compound  symmetry  case  theory  result  observed
PdSn2  Cmce  -  r2SCAN meta-GGA  cell volume per atom 22.1 Å3/atom  PdSn2 (I41/acd): volume 21.37 Å³/atom (diffraction)
perovskite lanthanum rhodate  -  -  HSE06 hybrid DFT  cell volume per atom 12.4 Å3/atom  volume 12.43 Å³/atom (294 K, diffraction)
Al3GeN5Zn  P1  -  r2SCAN meta-GGA  shear modulus G 119 GPa; Young's modulus 297 GPa  -
Ba4NaS4Si  C2  -  r2SCAN meta-GGA  density 3.82 g/cm^3; cohesive energy (E_coh) 4.49 eV/atom  -
Li2HgSn2F12  R-3  Mg on Li's site  the study of a defect in DD-RSH-CAM (in r2SCAN+rVV10's lattice)  donor ionisation energy E_C − E_D calculated with DD-RSH-CAM 0.29 eV; DD-RSH-CAM energy separation between the deepest defect level and the nearer of the VBM and CBM 0.29 eV  -
Al5GaS12Zn4  P1  -  derived from HSE06, and from the study of self-trapping (r2SCAN, with the carrier's self-interaction removed), with any spin-orbit correction  theoretical bandgap with any SOC correction, minus the depth of the hole polaron level 1.74 eV  -
Ca7Cu8NiO16  Amm2  -  HSE06 hybrid DFT  density 4.81 g/cm^3; signed distance to the hull of all other phases (positive above) 51 meV/atom  -
Al4C9Hf12  C2/m  -  r2SCAN meta-GGA  magnetic moment per atom 0.00 μ_B/atom  -
BaLaRhPd  Pmmn  -  r2SCAN+rVV10  theoretical energy gap 0.00 eV  -
Ge10Ho5Os4  P4/mbm  -  r2SCAN meta-GGA  cell volume per atom 19.0 Å3/atom  -
In2MgP4Si  Pc  -  r2SCAN+rVV10  shear modulus G 35 GPa; Young's modulus 90 GPa  -
Al4LuNi  Cmcm  -  r2SCAN meta-GGA  magnetic moment per atom 0.00 μ_B/atom  -
Ag7Al7Te32Tl2Zn16  Cm  -  r2SCAN meta-GGA  density 5.57 g/cm^3; signed distance to the hull of all other phases (positive above) 34 meV/atom; cohesive energy (E_coh) 2.74 eV/atom  -
K2Li6CeO6  R-3  -  r2SCAN meta-GGA  magnetic moment per atom 0.00 μ_B/atom  -
double perovskite CoMoO6Sr2  I4/m  -  r2SCAN meta-GGA  heat of formation -2.52 eV/atom  formation enthalpy -2423 kJ/mol (powder, 298.15 K, drop solution calorimetry)
PbHgCd4O4(BO3)2  Pnma  (010) surface  r2SCAN meta-GGA  specific surface energy 0.75 J/m2  -
B5Ga18GdN24  P1  -  r2SCAN meta-GGA  cell volume per atom 10.8 Å3/atom  -
(001) Al2BaHfO6 surface  P-1  slab: large  the study of adsorption in HSE06+D4 (starting from r2SCAN's structures)  energy change on fluorine adsorption using the HSE06 hybrid functional with Grimme's D4 dispersion 2.35 eV  -
Ga3MoTe5  P312  -  r2SCAN+rVV10  cell volume per atom 29.7 Å3/atom  -
(001) N39Nd4Ti26 surface  C2/m  -  r2SCAN meta-GGA  WF 2.92 eV  -
CO2  Pnma  -  rev-vdW-DF2  theoretical energy gap 6.46 eV  -
Hg2TlI  I4/mmm  -  HSE06 with spin-orbit coupling  decrease in the HSE06 bandgap on including SOC 0.00 eV  -
Co4NbZn4  I4/mmm  -  r2SCAN, with faces that a learned potential relaxed and DFT didn't  nanoparticle formation energy ΔE_f at a size of 5 nm, using slab models relaxed only with a machine-learned interatomic potential 0.148 eV/atom  -
(10-10) I12LiPtSc6 surface  R-3  -  r2SCAN+rVV10  specific surface energy 0.26 J/m2  -